Computed values

| formula | symmetry | method | remark | volume [A^3/atom] | observed |
|---|---|---|---|---|---|
| Rh2O3(II)-type Al₂O₃ | - | r²SCAN | - | 8.3 | Al2O3 (R-3c): volume 8.48 Å³/atom (diffraction) |
| Sc5Sb4Se | I4/m | r²SCAN | - | 24.4 | - |
| AgBaF₆ | C2/m | SevenNet-0 (machine-learned potential) | doubtful | 15.7 | - |
| Sn₄O₃Se₃Te₂ | Pm | r2SCAN+rVV10 | - | 24.0 | - |